CsIO3 (R3m): calculated and measured properties

### Band gap
| source | value | notes |
|---|---|---|
| GLLB-SC, on the r²SCAN structure | 4.96 eV | calculated |
| PBE+D3 | 2.96 eV | calculated |
| DFT-r2SCAN | 3.51 eV | calculated |
| GW (G0W0 from PBE) | 5.03 eV | calculated |
| DFT-PBE | 3.18 eV | calculated |
| DD-r²SCANH with spin-orbit coupling, on the r²SCAN structure | 5.52 eV | calculated |
| DFT (LDA) | 2.47 eV | calculated |
| r²SCANh | 4.28 eV | calculated |
| DD-r²SCANH with spin-orbit coupling | 5.18 eV | calculated |
| HSE06@PBE | 4.18 eV | calculated |
| DFT-PBEsol | 2.76 eV | calculated |
| DFT-HSE06 | 4.30 eV | calculated |
| RPBE | 3.69 eV | calculated |
| r²SCAN+rVV10 | 3.31 eV | calculated |
| measured | 4.2 eV | powder |